Simulation summary

DFT-PBEsol predicts that intermetallic FeCo2Ni (space group P-6m2, No. 187) has an enthalpy of formation of 0.04 eV per atom. PBE+U predicts that potassium manganese oxide (K3Mn6O13) (space group C2/m, No. 12) has an enthalpy of formation of -1.84 eV per atom. DFT (r2SCAN) gives ordered Ge0.5Si0.5O2 (space group P2, No. 3) an enthalpy of formation of -2.38 eV per atom. SCAN gives baddeleyite-type TiO2 (remark: doubtful: it includes the strain energy of another functional's geometry) an enthalpy of formation of -3.38 eV per atom. In the lab, TiO2 (rutile, P42/mnm) shows a formation enthalpy of -945 kJ/mol (298 K). r2SCAN+rVV10 predicts that Ti3IrSi4 (space group Pm) (remark: doubtful: it includes the strain energy of another functional's geometry) has an enthalpy of formation of -0.67 eV per atom. DFT-PBEsol predicts that lutetium calcium sulfide (Lu2CaS4) (space group Fd-3m, No. 227) (remark: doubtful: it includes the strain energy of another functional's geometry) has an enthalpy of formation of -2.12 eV per atom. revPBE predicts that Li2GeWO6 (space group P4/m, No. 83) has an enthalpy of formation of -1.84 eV per atom. r2SCAN+rVV10 gives GeBi4Te7 (space group P-3m1, No. 164) an enthalpy of formation of -0.22 eV per atom. In the lab, GeBi4Te7 (P-3m1) shows a formation enthalpy of -231.7 kJ/mol, or -0.2001 eV/atom (powder, 298 K, EMF of concentration cells). DFT-PBEsol predicts that NbWTe4 (space group P-6m2) (remark: doubtful: it includes the strain energy of another functional's geometry) has an enthalpy of formation of -0.27 eV per atom. MACE-MPA-0 (machine-learned potential) gives BiSbTe3 (space group Cm, No. 8) (remark: doubtful: it includes the strain energy of another functional's geometry) an enthalpy of formation of -0.13 eV per atom. DFT-PBE predicts that Cr4OTe3Cl4 (space group Pmm2) (remark: doubtful: it includes the strain energy of another functional's geometry) has an enthalpy of formation of -0.77 eV per atom. DFT (r2SCAN) predicts that zinc tin lead oxide (ZnSn2PbO4) (space group I4mm, No. 107) (remark: doubtful: it includes the strain energy of another functional's geometry) has an enthalpy of formation of -1.43 eV per atom. PBE+D3(BJ) gives ordered W0.75Mo0.25Te2 (space group Pm, No. 6) an enthalpy of formation of -0.12 eV per atom. MACE-MPA-0+D3(BJ) (machine-learned potential) gives barium aluminum titanium oxide (BaAl2TiO6) (space group I-42m, No. 121) an enthalpy of formation of -2.90 eV per atom. MACE-MPA-0 (machine-learned potential) gives intermetallic Ti3Ta2Rh4Cu (space group P4mm, No. 99) an enthalpy of formation of -0.51 eV per atom. MACE-MPA-0 (machine-learned potential) gives ordered Zr0.5Ti0.5S2 (space group P-3m1, No. 164) (remark: doubtful: it includes the strain energy of another functional's geometry) an enthalpy of formation of -1.34 eV per atom.